{"compound": "Ge1 Si2 Sn1", "space_group": "P3m1, trigonal", "system": "biaxially strained by -3% in the (10-10) plane, cell otherwise fixed", "method": "r2SCAN", "average distance from each atom to its closest neighbor [Å]": 2.401, "min. Sn–1NN distance [Å]": 2.518, "maximum first-shell bond length around tin [Å]": 2.538}
{"compound": "LaRuSn", "space_group": "P4/nmm", "method": "PBEsol+SOC", "remark": "doubtful: it includes the strain energy of another functional's geometry", "formation energy [eV per atom]": -0.52}
{"compound": "Ag2 Hg1 O4 Si1", "space_group": "Pmn2_1, orthorhombic", "method": "LDA", "calculated energy band gap [eV]": 0.00}
{"compound": "orthorhombic BaSi2", "space_group": "Pnma", "system": "+0.5% uniaxial strain along [001]", "measured": "unstrained BaSi2 (Pnma): volume 29.03 Å³/atom (diffraction)", "method": "r2SCAN", "V/N [Å³/atom]": 29.6}